Within HSE03, Cd4PTe2Br (Pmm2) (+1.6% uniaxial strain along [100]) is found to have a calculated lowest direct band-gap energy E_dir of 0.941 eV. CsMnI3 (P63/mmc) (+2% biaxial strain in the (0001) plane) was studied in HSE06, where its calculated lowest direct band-gap energy E_dir equals 3.973 eV and its largest atomic spin magnetic moment equals 4.520 μB. In experiments on unstrained CsMnI3 (P63/mmc), the ordered moment is 3.7 μB (powder, for Mn, neutron diffraction). HfSSe (P3m1) was studied in PBE0, where its calculated lowest direct band-gap energy E_dir equals 3.078 eV. Within PBE0@PBE, AlBN2 (P3m1) (-1.2% uniaxial strain along [0001]) is found to have a calculated lowest direct band-gap energy E_dir of 7.299 eV.